1. LaAuOS (Cmme): r2SCAN atomic volume 20 Å^3/atom
2. Sm₄N₂S₃ (C2/m): r2SCAN atomic volume 23 Å^3/atom [expt.: volume 22.37 Å³/atom (diffraction)]
3. Cr4SnS8 (F-43m): r2SCAN atomic volume 20 Å^3/atom
4. TiTaO4 (I41md): r2SCAN+U atomic volume 11 Å^3/atom
5. Sr₃TeS₂ (P-3m1): r2SCAN+rVV10 atomic volume 30 Å^3/atom
6. PtSnS (Pca2₁): r2SCAN atomic volume 19 Å^3/atom
7. FrLaF₄ (Pnma): r2SCAN atomic volume 19 Å^3/atom
8. K₂NbBr₄Cl₂ (C2/m): r2SCAN+rVV10 atomic volume 29 Å^3/atom
9. GaAl₃P₄ (P-43m): r2SCAN atomic volume 20 Å^3/atom
10. Cu₂F₅ (C2/c): r2SCAN atomic volume 11 Å^3/atom
11. HgZnTe₂ (P-4m2): r2SCAN+rVV10 atomic volume 31 Å^3/atom
12. WMo (Fd-3m): r2SCAN atomic volume 16 Å^3/atom
13. β-BaZn2As2 (I4/mmm): r2SCAN atomic volume 23 Å^3/atom [expt.: BaZn2As2 (Pnma): volume 23.19 Å³/atom (diffraction)]
14. SrAg₂O₃ (Pmmn): r2SCAN atomic volume 15 Å^3/atom
15. Ba2V2O7 (P-1): r2SCAN atomic volume 16 Å^3/atom
16. Ag2SnTe2Se (Cmc21): r2SCAN+rVV10 atomic volume 31 Å^3/atom
17. SrMoO3 (C2/m): r2SCAN+U atomic volume 13 Å^3/atom
18. Bi₃TeO₇ (C222₁): r2SCAN atomic volume 15 Å^3/atom
19. KSb(PO₄)₂ (R-3): r2SCAN atomic volume 14 Å^3/atom
20. Al(SO₄)F (C2/c): r2SCAN atomic volume 11 Å^3/atom
21. Ba₃SiS₅ (Pnma): r2SCAN+rVV10 atomic volume 27 Å^3/atom [expt.: volume 27.44 Å³/atom (diffraction)]
22. Sm(SeO₃)Cl (Pnma): r2SCAN atomic volume 20 Å^3/atom
23. NaVSe₂ (R-3m): r2SCAN atomic volume 21 Å^3/atom
24. Nb₃Si (I-4): r2SCAN atomic volume 17 Å^3/atom [expt.: Nb3Si (Pm-3m): volume 18.79 Å³/atom (diffraction)]
25. Ba₂NdAlO₅ (P2₁): r2SCAN atomic volume 17 Å^3/atom
26. UCo (I2₁3): r2SCAN atomic volume 15 Å^3/atom [expt.: volume 16.05 Å³/atom (diffraction)]
27. PdAsSe (P213): r2SCAN atomic volume 19 Å^3/atom [expt.: volume 18.87 Å³/atom (diffraction)]
28. MnRh₂S₄ (Fd-3m): r2SCAN atomic volume 18 Å^3/atom
29. hexagonal Mn3Sn (P63/mmc): r2SCAN atomic volume 16 Å^3/atom [expt.: volume 15.77 Å³/atom (diffraction)]
30. TcO₃F (P2₁/c): r2SCAN+rVV10 atomic volume 13 Å^3/atom [expt.: volume 13.40 Å³/atom (158 K, diffraction)]
31. Tl₃NbSe₄ (I-43m): r2SCAN+rVV10 atomic volume 30 Å^3/atom
32. Hg₂PCl₂ (C2/m): r2SCAN+rVV10 atomic volume 24 Å^3/atom